DFT results

When P-Cu₂WS₄ is calculated with PBE0, the calculated electronic band gap is 2.8 eV. In the lab, Cu2WS4 (I-42m) shows an optical gap of 2.1 eV (roughly, at an unstated temperature, by diffuse reflectance, on a powder). When HfTi₂N₃ in P3̄m1 is calculated with GGA-PBEsol, the density of electronic states g(E) within roughly 0.2 eV on either side of the Fermi level is 0.362 states/eV per atom. When Ga4Sn3Si in I-42m is calculated with GGA-PBEsol, the average volume per atom is 21 Å3/atom. We ran GGA-PBE on TbMo₃Fe₉ in Imm2 and found that its formation energy is 0.0 eV per atom. When t-HfO₂ (+3% equibiaxial strain in (110)) is calculated with PET-OMat-S (machine-learned potential), the E_strained − E_unstrained is 21.91 meV/atom and the average in-plane stress (tensile positive) is 9.552 GPa. We ran PET-OMat-S (machine-learned potential) on InAl₂P₂As in I4̄m2 and found that its average volume per atom is 23 Å3/atom. We ran GGA-PBEsol on Cs2LiInCl6 in Fm-3m (at 1.5 GPa) and found that its calculated direct gap Eg,dir is 2.958 eV. When Pb₂TiSnO₆ in Pmm2 (-1.5% equibiaxial strain in (100)) is calculated with MACE-MPA-0 (machine-learned potential), the E_strained − E_unstrained is 3.768 meV/atom and the average in-plane stress (tensile positive) is -3.046 GPa. When Pb₂ZnS₂Se in P3m1 is calculated with PBE+U, the effective mass of electrons is 0.28 m_0. We ran LDA on CoNiB₂ in P2₁/m (-1.6% uniaxial deformation along [001]) (remark: doubtful: the average over energy may be far from the value at the Fermi level itself, and can even change the other way) and found that its density of electronic states g(E) within roughly 0.2 eV on either side of the Fermi level is 0.464 states/eV per atom. When AlPAs₂ in P3̄m1 is calculated with rVV10, the mass density is 3.727 g/cm^3, the average distance from each atom to its closest neighbor is 2.454 Å, the length of lattice vector a is 3.989 Å, the lattice constant c is 13.44 Å and the P-site bond length averaged over the 4 nearest neighbours is 2.505 Å. We ran HSE06@PBE on ordered CdTe₀.₇₅Se₀.₂₅ in P4̄3m (+3% biaxial strain parallel to (111), zero out-of-plane strain) and found that its calculated direct gap Eg,dir is 1.151 eV. When orthorhombic perovskite BaTiO₃ (-2.4% equibiaxial strain in (001)) is calculated with rigid-ion Morse (force field) (remark: doubtful), the E_strained − E_unstrained is 16.89 meV/atom and the average in-plane stress (tensile positive) is -9.118 GPa. When InGa₃Al₂N₆ in P3m1 is calculated with GGA-PBE, the length of lattice vector a is 3.243 Å, the lattice constant c is 15.89 Å, the mass density is 5.302 g/cm^3, the average distance from each atom to its closest neighbor is 1.954 Å, the distance from nitrogen to the closest atom in its first coordination shell is 1.901 Å and the longest center-to-vertex distance in the N coordination polyhedron is 2.203 Å. When wurtzite ZnO in P6₃mc (+2% uniaxial deformation along [11̄00]) is calculated with PBE+U, the effective mass of electrons is 0.21 m_0. As measured, unstrained ZnO (P63mc) has an electron mass of 0.27 m_e (mean value). We ran GGA-PBEsol on an isolated sheet of ordered HfTe₀.₅Se₀.₅S (strained +0.5% along both in-plane axes) and found that its effective mass of electrons is 0.35 m_0.